Computed values

Q: What does DFT-LDA give for Ag4SnSb (P4/mmm, no. 123) (under biaxial strain of +1% in the (110) plane)?
A: The volume per atom is 19.0 Å³/atom.

Task: estimate the r²SCAN result for Ta2Ru (P-3m1, no. 164).
Answer: volume per atom 16.3 Å³/atom

Q: What does r2SCAN+D3(BJ)-ATM give for alpha-Al4SiC4 (uniaxial strain ε = +0.75% along [11-20])?
A: The volume per atom is 11.2 Å³/atom.
In the lab, unstrained Al4SiC4 (P63mc) shows a volume of 11.20 Å³/atom (298 K, diffraction).

Task: estimate the rVV10 result for BiInSb2Te6 (R3m, no. 160).
Answer: volume per atom 34.2 Å³/atom

Q: What does r²SCAN give for CaAl2Te4 (I422)?
A: The volume per atom is 32.1 Å³/atom.

Q: What does GGA-PBEsol give for VPbO2 (R-3m, no. 166)?
A: The volume per atom is 14.2 Å³/atom.

Q: What does GGA-PBEsol give for Mg4NbS5 (I4/m)?
A: The volume per atom is 16.9 Å³/atom.

Q: What does MACE-MPA-0 (machine-learned potential) give for ordered In0.25Ga0.75P0.5Sb0.5 (C2, no. 5)?
A: The volume per atom is 26.2 Å³/atom.

Q: What does DFT-LDA give for SrYZn2Ga2 (P-3m1, no. 164)?
A: The volume per atom is 20.9 Å³/atom.

Q: What does GGA-PBEsol give for BaSrMg (F-43m, no. 216)?
A: The volume per atom is 49.6 Å³/atom.

Q: What does MS2 give for Mo2Zn (P-3m1, no. 164)?
A: The volume per atom is 14.9 Å³/atom.

Task: estimate the AM05 result for SrZnGa4 (P6/mmm).
Answer: volume per atom 20.1 Å³/atom

Task: estimate the r²SCAN result for CoPt2Ni2 (I4mm, no. 107).
Answer: volume per atom 12.7 Å³/atom

Q: What does BEEF-vdW give for ordered BaCdZn0.5Hg0.5Cu2 (C222, no. 21)?
A: The volume per atom is 24.2 Å³/atom.

Q: What does GGA-PBEsol give for ordered Ga0.5Al2.5N2P (P3m1, no. 156) (at a pressure of 4.5 GPa)?
A: The volume per atom is 12.9 Å³/atom.

Task: estimate the HSE result for Cs3TeH (Pm-3m, no. 221).
Answer: volume per atom 41.6 Å³/atom